First-principles data

[DFT (PBEsol)] Fe2Yb (P63/mmc): atomic volume = 14 Å3/atom
[DFT (PBEsol)] ScNi2Ge3 (I4/mmm): atomic volume = 15 Å3/atom
[SevenNet-l3i5 (machine-learned potential)] ThNiSi (I41md): atomic volume = 19 Å3/atom
[rigid-ion Morse (force field)] Ni2Ge3O8 (C2/m): atomic volume = 10 Å3/atom
[DFT (PBEsol)] Au2TaZr2 (I4/mmm): atomic volume = 19 Å3/atom
[DFT (PBEsol)] Ni2Zr3HfGe2Si2 (Cm): atomic volume = 16 Å3/atom
[PET-OMat-S (machine-learned potential)] Bi3Pd8Sr4Sb (Fmm2): atomic volume = 25 Å3/atom
[DFT (PBEsol)] Au2Pd2Mo (P-3m1): atomic volume = 16 Å3/atom
[MACE-MPA-0 (machine-learned potential)] hexagonal close-packed Ni: atomic volume = 11 Å3/atom; vs experiment: Ni (Fm-3m): volume 10.94 Å³/atom (diffraction)
[DFT (PBEsol)] HgIr3La2 (R-3m): atomic volume = 20 Å3/atom
[r²SCAN+rVV10] Ti2SrBaO6 (P4mm): atomic volume = 12 Å3/atom
[r2SCAN meta-GGA] Sc3Pd2AlGa3 (P-6): atomic volume = 17 Å3/atom
[mBEEF] PtRaCl6 (R-3m): atomic volume = 28 Å3/atom
[PET-OMAD-S+D3(BJ) (machine-learned potential)] Hg6Mg4Te3S5Se2 (C2): atomic volume = 27 Å3/atom
[DFT (PBEsol)] V2CuO6 (P-1): atomic volume = 13 Å3/atom
[rev-vdW-DF2] Re2HfS3Se2Te (Cm): atomic volume = 20 Å3/atom
[MS-B86bl] NiRhV6 (Pm-3): atomic volume = 13 Å3/atom
[r2SCAN meta-GGA] Ag4Cu (P4/mmm): atomic volume = 16 Å3/atom
[DFT (PBEsol)] NaScAsPO7 (P1): atomic volume = 12 Å3/atom
[N12] CdHg2SSe2 (Cmc21): atomic volume = 28 Å3/atom
[r2SCAN meta-GGA] BeZnGe2As4 (C2): atomic volume = 21 Å3/atom
[r²SCAN+rVV10] GaYI4 (C2/m): atomic volume = 40 Å3/atom
[r²SCAN+D3(BJ)-ATM] CaBaSi (Pnma): atomic volume = 33 Å3/atom
[MACE-MPA-0 (machine-learned potential)] CoAsP (P21/c): atomic volume = 14 Å3/atom
[DFT-LDA] CuSn4 (P4/nbm): atomic volume = 23 Å3/atom
[r²SCAN+rVV10] NiAu4Cu5 (P4/mmm): atomic volume = 14 Å3/atom
[HSE06 hybrid DFT] AgBC4P2N2 (Cmm2): atomic volume = 23 Å3/atom
[r2SCAN meta-GGA] Ni2Hf4AsP (P-1): atomic volume = 17 Å3/atom
[PET-OMat-S (machine-learned potential)] Cu2SiS3 (Imm2): atomic volume = 18 Å3/atom
[HSE06 hybrid DFT] Sn3In3SrBa2H3 (R3): atomic volume = 26 Å3/atom
[r2SCAN meta-GGA] Au4Ti (I4/m): atomic volume = 17 Å3/atom
[rigid-ion Morse (force field)] ZrO2 (Pbcn): atomic volume = 13 Å3/atom; vs experiment: ZrO2 (P21/c): volume 11.72 Å³/atom (diffraction)